Task: estimate the DFT-r2SCAN result for BeCu2GeS4 in I-42m.
Answer: calculated smallest direct gap 0.726 eV

Task: estimate the HISS result for orthorhombic CsKCaBrI3 in Imm2.
Answer: calculated band gap 5.13 eV

Q: What does HSE12 give for ZrVW2 in P4/mmm?
A: The lowest optical phonon at the zone centre (negative if imaginary) is 66.29 cm⁻¹.

Task: estimate the HLE17 result for monoclinic AgGaP2S6 in C2.
Answer: mean electron mass 0.49 electron masses

Q: What does vdW-DF-C09 give for triclinic MnNbVO6 in P1?
A: The net moment is 0.56 μB per atom.

Task: estimate the PBEsol+DMFT result for NbFeNiGa in I-4m2.
Answer: calculated band gap 0.00 eV

Task: estimate the MACE-MPA-0 (machine-learned potential) result for rhombohedral Mg2Hg2S3Se in R3m (-1% (11-20) biaxial strain).
Answer: lowest optical phonon at the zone centre (negative if imaginary) 18.76 cm⁻¹

Q: What does revM11 give for tetragonal Pb2HfSe4 in I4/mmm?
A: The calculated smallest direct gap is 5.166 eV.

Q: What does DFT-PBEsol give for B8 AlAs (-1.2% (0001) biaxial strain) (remark: without LO-TO splitting)?
A: The top optical phonon is 364 cm⁻¹.
Experiment gives unstrained AlAs (zinc blende, F-43m) a highest zone-centre phonon of 363 cm⁻¹ (Raman).

Task: estimate the RS-DDH result for cubic SrSiO3 in Pm-3m (-2.4% strain applied along the [110] axis).
Answer: calculated band gap 5.55 eV

Task: estimate the DFT-PBEsol result for trigonal Mg2SrS3 in P-3m1.
Answer: static permittivity 14.9

Q: What does Stillinger-Weber (force field) give for Hg3CdSeTe3 in Pmm2?
A: The shear modulus (Hill average) is 16.40 GPa, the Young's modulus (Hill average) is 43.79 GPa, the Poisson's ratio (Hill average) is 0.335, the longitudinal speed of sound in a polycrystal is 2.957 km/s, the transverse speed of sound in a polycrystal is 1.473 km/s and the elastic Debye temperature is 154.5 K.

Task: estimate the DFT-PBEsol result for Mg3Zn3GeO8 in C2/m.
Answer: energy of formation -2.03 eV per atom

Task: estimate the DD-PBE0 result for Ag2InGaSe2Te2 in C2 (+3% biaxial strain in the (001) plane, other dimensions held).
Answer: calculated band gap 0.75 eV

Task: estimate the DFT-HSE06 result for ScNi5 in F-43m.
Answer: lowest optical phonon at the zone centre (negative if imaginary) 121.5 cm⁻¹

Task: estimate the DFT-HSE06 result for tetragonal Ta2CrIr in P4/mmm (-3.6% (001) biaxial strain).
Answer: calculated band gap 0.00 eV

Q: What does HSE06+D3(BJ) give for monoclinic TiPt2S6 in C2/m?
A: The volume is 18.5 Å³ per atom.

Q: What does DFT-r2SCAN give for rhombohedral Ca2BiSbO6 in R3?
A: The lattice constant a is 5.733 Å, the lattice constant c is 14.98 Å, the density is 5.923 g/cm³, the mean distance to the nearest neighbour is 2.093 Å and the mean distance from Ca to its 6 nearest neighbours is 2.390 Å.

Task: estimate the DFT-HSE06 result for monoclinic ordered Ba0.5Ca0.5N2 in C2 (-3% (001) biaxial strain) (remark: doubtful: the k-mesh, or the interpolation on it, may be too coarse; without LO-TO splitting).
Answer: top optical phonon 1681 cm⁻¹

Q: What does AM05 give for tetragonal Cu2In in P4/nmm?
A: The volume is 15.4 Å³ per atom.

Task: estimate the DFT-r2SCAN result for trigonal Al3As2Sb in P3m1 (remark: without LO-TO splitting).
Answer: top optical phonon 376 cm⁻¹

Task: estimate the DFT-r2SCAN result for tetragonal MoTi4C5 in I4/m.
Answer: calculated band gap 0.00 eV

Q: What does DFT-PBEsol give for monoclinic YHOSe in P21/m?
A: The mean electronic relative permittivity is 5.670 and the long-wavelength refractive index (mean over directions) is 2.381.

Task: estimate the r2SCAN+D3(BJ) result for LuZr3 in Pmm2.
Answer: volume 24.1 Å³ per atom

Q: What does PET-OMat-S+D3(BJ) (machine-learned potential) give for tetragonal La5NaS8 in I-4?
A: The shear modulus (Hill average) is 37.77 GPa, the Young's modulus (Hill average) is 96.04 GPa, the elastic constant C11 is 132.6 GPa, the elastic constant C12 is 33.57 GPa, the elastic constant C13 is 40.63 GPa and the elastic constant C33 is 135.9 GPa.

Task: estimate the DFT-HSE06 result for orthorhombic Ti4LiCu in Cmmm.
Answer: volume 15.8 Å³ per atom

Task: estimate the DFT (LDA) result for LiNbO3-type ZnTiO3 (+0.8% strain applied along the [1-100] axis).
Answer: calculated smallest direct gap 2.833 eV
When unstrained ZnTiO3 (R-3) is measured, the band gap is 3.06 eV.

Task: estimate the DFT-r2SCAN result for rocksalt ScSe (+1.5% (110) biaxial strain).
Answer: lowest optical phonon at the zone centre (negative if imaginary) 213.6 cm⁻¹

Q: What does r2SCAN+D4 give for As4SiS8 in F-43m (at 2 GPa)?
A: The calculated band gap is 1.21 eV.

Q: What does DFT-r2SCAN give for trigonal In3Al3Sb2As4 in P3m1 (at 3 gigapascals)?
A: The calculated band gap is 0.79 eV.

Q: What does PET-OMAD-S (machine-learned potential) give for monoclinic Al3P2Sb in Cm (in the Ga3P2Sb lattice)?
A: The lowest optical phonon at the zone centre (negative if imaginary) is 52.73 cm⁻¹.

Q: What does MACE-MPA-0 (machine-learned potential) give for trigonal Cu3Ir4Sn2 in P-3m1 (remark: without LO-TO splitting)?
A: The top optical phonon is 187 cm⁻¹.